Computed values

| compound | space group | case | method | calculated band gap [eV] | experiment |
|---|---|---|---|---|---|
| 2H-WSe2 | - | applied [11-20]–[0001] shear of +4.5% | DD-r2SCANH | 1.46 | WSe2 (P63/mmc): band gap 1.2 eV (n-type) |
| monoclinic Li2Tl2SSe3 | C2, monoclinic | - | HSEsol | 1.73 | - |
| orthorhombic RbHS | Cmcm, orthorhombic | at 3 GPa, starting from the Ama2 structure | DD-r2SCANH | 6.00 | - |
| orthorhombic Pt4SiGe | Imma, orthorhombic | - | GGA-PBEsol | 0.00 | - |
| orthorhombic Sc2Si3 | Fdd2, orthorhombic | - | HSE | 0.00 | - |
| orthorhombic YO2 | Immm, orthorhombic | in the LaO2 lattice | HSE | 4.67 | - |
| tetragonal Sc5Ga3N8 | P4mm, tetragonal | - | DD-RSH-CAM | 1.70 | - |
| cubic Hg4Te3S | P-43m, cubic | - | M06-SX | 0.20 | - |
| ferroselite (FeSe2) | - | - | TPSSh | 1.37 | band gap 0.9 eV |
| tetragonal BeMgZn2S4 | P-42m, tetragonal | (100) biaxial strain, ε_∥ = -1.5%, ε_⊥ = 0 | AM05 | 3.01 | - |
| Ti3WCo2 | P4/mmm | - | HSE | 0.00 | - |
| Li2ScYSe4 | P2/m | - | DD-PBE0 | 2.30 | - |
| hexagonal TiPdGe | P-62m, hexagonal | (0001) biaxial strain, ε_∥ = +3.6%, ε_⊥ = 0 | GGA-PBEsol | 0.00 | - |
| ZrSeHI | Cm | - | HSE06+D3 | 2.30 | - |
| trigonal Ga3Al3P2Sb4 | P3m1, trigonal | uniaxially strained by +1.5% along [11-20], zero transverse strain | r²SCAN | 0.00 | - |
| orthorhombic Cd5S2Se3 | Imm2, orthorhombic | - | HSE | 1.66 | - |
| rhombohedral CdSnO3 | R3c, rhombohedral | - | HSE | 2.47 | CdSnO3 (Pnma): band gap 3.0 eV (powder) |
| orthorhombic Hf2ZrTiO8 | Cmm2, orthorhombic | (001) biaxial strain, ε_∥ = +2.4%, ε_⊥ = 0 | HSE | 4.19 | - |
| orthorhombic SnGeSi6 | Pmm2, orthorhombic | 3 GPa | HSE | 0.71 | - |
| trigonal Pb6STe5 | P-3m1, trigonal | - | HSE | 1.07 | - |
| tetragonal Mg5Se2Te3 | I-4m2, tetragonal | uniaxially strained by +1.6% along [001], zero transverse strain | r2SCAN+SOC | 2.50 | - |
| Ca2PoTe | P4/mmm | - | DD-PBE0 | 2.33 | - |
| cubic Li9NTe3 | Pm-3m, cubic | - | AM05 | 1.88 | - |
| monoclinic ZrTeS4 | P2/m, monoclinic | - | DD-RSH-CAM | 1.50 | - |
| tetragonal ZrS | P4/nmm, tetragonal | +2% biaxial strain parallel to (001) | HSE | 0.00 | unstrained ZrS (NaCl type, Fm-3m): band gap 0 eV (a metal, no gap) |
| 2H-MoTe2 | P63/mmc | - | HSE | 1.20 | band gap 1.0 eV (indirect, bulk) |
| In6As5Sb | Pmm2 | - | TASK | 0.27 | - |
| orthorhombic AuCu2Zn | Pmmm, orthorhombic | - | HSE12s+SOC | 0.00 | - |
| orthorhombic YInO3 | Pnma, orthorhombic | 6 GPa | HISS+SOC | 5.61 | YInO3 (P63cm) at ambient pressure: band gap 3.8 eV (powder, diffuse reflectance edge) |
| Ga2AsPS6Se2 | P1 | - | M06-SX | 2.94 | - |
| orthorhombic Na4CuNCl2 | Immm, orthorhombic | - | HSE12s | 1.14 | - |
| FeCd2Ag | P4/mmm | +3% biaxial strain in the (001) plane, other dimensions held | HSE | 0.00 | - |